Calculated properties

crystal & symmetry & functional & volume [Å³ per atom] & expt. \\
\hline
PtAu$_4$H & P$\bar{3}$m1 & r²SCAN+D4 & 14.8 & - \\
MgTi3N4 & Cmmm & r2SCAN meta-GGA & 9.5 & - \\
MgBe$_2$S$_3$ & R3m & HSE06 hybrid DFT & 16.0 & - \\
BiCuTe2 & P-3m1 & HSE06 hybrid DFT & 29.8 & - \\
BiFeO$_3$ & Cm & r²SCAN+U & 13.6 & BiFeO3 (R3c): volume = 12.36 Å³/atom (296 K, diffraction) \\
Ba2LuTaO6 & Fm-3m & PBE0 & 14.7 & - \\
YIrGe & Pnma & r2SCAN meta-GGA & 18.7 & - \\
Sc$_2$ReCu & Fm$\bar{3}$m & r2SCAN meta-GGA & 16.8 & - \\
TaSi2P4 & P-3m1 & r²SCAN+D4 & 19.2 & - \\
ZrTi$_2$O$_6$ & P1 & r²SCAN+rVV10 & 10.8 & - \\
TiSn2O4 & P42/mbc & r²SCAN+rVV10 & 15.2 & - \\
TlCuCd$_2$Sb$_2$Se$_6$ & I$\bar{4}$2m & r2SCAN meta-GGA & 28.5 & - \\
MoMn$_3$B$_4$ & Cmc2$_1$ & r2SCAN meta-GGA & 9.1 & - \\
hexagonal OsB$_2$ & - & r2SCAN meta-GGA & 9.0 & OsB2 (Pmmn): volume = 9.14 Å³/atom (diffraction) \\
CoSc2RhTe2 & P-4m2 & r2SCAN meta-GGA & 19.4 & - \\
MgZrTe$_2$I$_2$ & P$\bar{3}$m1 & r²SCAN+D4 & 33.5 & - \\
AgCd$_4$O$_4$ & I4/m & DFT (PBEsol) & 14.3 & - \\
MgSiBP3 & Cc & r2SCAN meta-GGA & 17.3 & - \\
CuAlGeSiAs4 & Pc & HSE06 hybrid DFT & 21.7 & - \\
Zn$_3$TeS$_2$ & Cmc2$_1$ & r²SCAN+rVV10 & 22.0 & - \\
Sb$_4$O$_4$BrF$_3$ & Pm & r²SCAN+rVV10 & 18.5 & - \\
SiC & P6cc & r2SCAN meta-GGA & 12.8 & SiC (24-layer polytype, R3m): volume = 10.37 Å³/atom (diffraction) \\
NbSbO$_5$ & C2 & HSE06 hybrid DFT & 11.8 & - \\
chalcopyrite MgSiP$_2$ & I$\bar{4}$2d & r²SCANh & 20.8 & volume = 20.65 Å³/atom (diffraction) \\
La$_3$AgIn$_2$Se$_8$ & I$\bar{4}$2d & r²SCANh & 28.2 & - \\
Tl$_2$CuCdScTe$_4$ & Cm & r2SCAN meta-GGA & 30.7 & - \\
Y$_3$Sn$_2$SbTe$_8$ & C2/m & r²SCAN+rVV10 & 34.5 & - \\
ZnSi$_2$PN$_5$ & Cmc2$_1$ & HSEsol & 10.3 & - \\
Aurivillius-phase SrBi2Ta2O9 & Cmc21 & HSE06 hybrid DFT & 14.0 & volume = 14.20 Å³/atom (diffraction) \\
Cd4Te3I2 & I-4m2 & rev-vdW-DF2 & 37.4 & - \\
NdCr$_{19}$O$_{48}$ & P1 & r²SCAN+U & 14.5 & - \\
Cd$_3$ZnTe$_4$ & I$\bar{4}$2m & HSE06+D3 & 31.9 & - \\